Simulation summary

formula, space group, system, theory, remark, volume [A^3/atom], expt.
monoclinic Sn2Ge2SeTe3, Pm, +0.5% (001) biaxial strain, rev-vdW-DF2, -, 29.3, -
HTaO3, R-3c, at 4 GPa, PBEsol, -, 8.7, -
HfZrSn2S8, C2/m, -, r2SCAN, -, 23.7, -
cubic tungsten, Im-3m, -, PBE, -, 16.0, "volume = 15.85 Å³/atom (298 K, diffraction)"
rhombohedral CaGa2, R-3m, -, PBE, -, 25.4, -
cubic Cr12Fe11C6, Fm-3m, -, PBE, -, 9.8, -
ilmenite-type lithium metaarsenate, R-3, +1.6% (0001) biaxial strain, PBEsol, -, 9.9, unstrained LiAsO3 (R-3): volume = 9.48 Å³/atom (diffraction)
tetragonal copper(II) chloride, P4/mmm, -, LDA, -, 23.0, CuCl2 (C2/m): volume = 21.92 Å³/atom (diffraction)
monoclinic In4Ga2PAs5, C2, +1.5% (001) biaxial strain, PBE, -, 27.7, -
orthorhombic Hf2TiN3, Immm, -0.8% (001) biaxial strain, PBE, -, 11.0, -
orthorhombic HfZrNb2O8, Pmm2, +0.5% (001) biaxial strain, PW91, -, 11.2, -
cubic CaMg, Pm-3m, -, PBEsol, -, 30.3, -
ZrTiS4, P-4m2, at 16 GPa, LDA, -, 16.4, -
rhombohedral CoPtNi2, R-3m, -, EAM (force field), -, 11.9, -
TiMoS3Se, P3m1, -, GFN1-xTB (tight binding), doubtful: it relaxed to a cell whose proportions differ from the given one's by over 8%, 18.1, -
trigonal InGa3Al2N6, P3m1, -, SevenNet-0 (machine-learned potential), -, 12.0, -
cubic BaMgHfTiO6, F-43m, -, PBEsol+U, -, 12.9, -
orthorhombic La2AuGe3Si3, Amm2, 4 GPa, PBEsol, -, 20.1, -
hexagonal VSeTe, P-6m2, "P-6m2-type order, 5% pairs of dissimilar atoms", LDA, -, 21.7, -
cubic Co3Fe, Pm-3m, -, PET-OMat-S (machine-learned potential), -, 11.1, -
La2O2Se, P-3m1, -3% biaxial strain in the (0001) plane, PET-OMat-S (machine-learned potential), -, 20.2, unstrained La2O2Se (P-3m1): volume = 20.44 Å³/atom (diffraction)
tetragonal BaMgBiCl, P4/nmm, 1.5 GPa, RPBE, -, 36.8, -
monoclinic AuAgPb3, C2, -, r2SCAN, -, 26.3, -
ScTaNb2Mn2, Imm2, -1% biaxial strain in the (001) plane, PBEsol, -, 15.8, -
cubic NiCu2Al, F-43m, 3 GPa, rVV10, -, 12.0, -
B20 ruthenium monosilicide, -, -, PBE, -, 13.3, -
trigonal RhCo, P-3m1, +1% [11-20] uniaxial strain, SevenNet-0 (machine-learned potential), -, 12.8, -
WC-type tantalum nitride, -, -, revPBE, -, 11.0, volume = 10.78 Å³/atom (diffraction)
rhombohedral silver chromium diselenide, R3m, ferromagnetic (10-11) planes stacked antiferromagnetically, PBEsol, -, 20.0, "AgCrSe2 (R3m): volume = 20.74 Å³/atom (300 K, diffraction)"
triclinic CaGe2O5, -, +3% [010] uniaxial strain, rigid-ion Morse (force field), -, 11.8, unstrained CaGe2O5 (P-1): volume = 11.35 Å³/atom (diffraction)
hexagonal Mo2Ga, P63/mmc, -, PBE, -, 15.4, -
rhombohedral W4Mn, R-3m, 4.5 GPa, MACE-MPA-0 (machine-learned potential), -, 15.2, -